Computed values

- manganese (Im$\bar{3}$m, #229): DFT-r2SCAN (remark: not the ground state) electronic DOS in a window of about ±0.2 eV centered on the Fermi energy 1.838 states/eV per atom, Fermi-surface average of v$_{F}$ 2.423 10⁵ m/s, spin polarization near E$_{F}$ 77.90 %, largest on-site spin moment 1.200 μ_B; vs experiment: Mn (γ): ordered moment = 2.3 μB (for Mn, antiferromagnetic state)
- In2GaAlN4 (Cm): DFT-PBEsol CBM effective mass 0.09 m0
- lanthanum oxyiodide (P4/nmm, #129): DFT-PBE (remark: doubtful: it includes the strain energy of another functional's geometry) formation energy per atom -2.85 eV per atom
- AlAsGa$_{2}$Sb$_{2}$ (P3m1, #156): WC formation energy per atom -0.17 eV per atom
- GaInO$_{3}$ (Pnma, #62): MACE-MPA-0 (machine-learned potential) cell volume per atom 10.9 Å³/atom; vs experiment: GaInO3 (P63/mmc): volume = 11.42 Å³/atom (diffraction)
- In$_{4}$O$_{4}$SSe (P$\bar{6}$m2, #187), +1% (0001) biaxial strain, out-of-plane dimension fixed: DFT-PBEsol total energy per atom referenced to zero strain 2.198 meV/atom, mean in-plane stress σ$_{∥}$ (positive = tensile) 2.689 GPa
- C$_{2}$SiZr (R3m, #160): DFT-PBEsol (remark: without LO-TO splitting) highest optical phonon frequency at Γ 764 cm-1
- rock-salt rubidium hydride (Fm$\bar{3}$m, #225), under biaxial strain of +1.5% in the (001) plane: DFT-PBE cell volume per atom 28.4 Å³/atom; vs experiment: unstrained RbH (Fm-3m): volume = 27.50 Å³/atom (diffraction)
- AuCa$_{2}$N (Fm$\bar{3}$m, #225), under 5 GPa pressure: DFT-r2SCAN CBM effective mass 0.16 m0
- GeSi$_{7}$ (P$\bar{4}$3m, #215): DFT-PBEsol (remark: without LO-TO splitting) highest optical phonon frequency at Γ 498 cm-1
- Hf$_{3}$O$_{8}$Ti (Amm2, #38), in the Hf$_{3}$ZrO$_{8}$ lattice: DFT (LDA) (remark: doubtful) harmonic average of the effective mass of holes over crystal directions 1.510 m0
- ClLi$_{4}$P (R$\bar{3}$m, #166): revPBE+D3(BJ) (remark: doubtful) harmonic average of the effective mass of holes over crystal directions 0.530 m0